## Mo2V2W [R-3m]
MACE-MPA-0 (machine-learned potential) results
volume per atom: 14.9 Å^3/atom

## Ag2AuIn2Pd2 [C2/m]
GGA-PBEsol results
volume per atom: 17.3 Å^3/atom

## Co8FeRu5Ni2 [I-42m]
r²SCAN results
remark: doubtful
volume per atom: 12.0 Å^3/atom

## In5AlP4Sb2 [Cm]
GGA-PBEsol results
volume per atom: 27.4 Å^3/atom

## AsBrSr2 [I41/amd]
GGA-PBEsol results
volume per atom: 31.6 Å^3/atom

## Br4Fr3K [Cmmm]
HSE results
volume per atom: 48.8 Å^3/atom

## Co2TiSnO6 [R3]
rigid-ion Morse (force field) results
volume per atom: 11.0 Å^3/atom

## BaHfSe4Sr [Pm]
r²SCAN results
volume per atom: 32.5 Å^3/atom

## Cu3BiS4 [P-43m]
optPBE-vdW results
volume per atom: 21.2 Å^3/atom

## YNbN2O [Pmc21]
r²SCAN results
volume per atom: 13.0 Å^3/atom

## fcc Ag
r²SCAN results
volume per atom: 17.3 Å^3/atom
expt.: volume 16.87 Å³/atom (diffraction)

## Mg2SSe [P4/mmm]
AM05 results
volume per atom: 19.3 Å^3/atom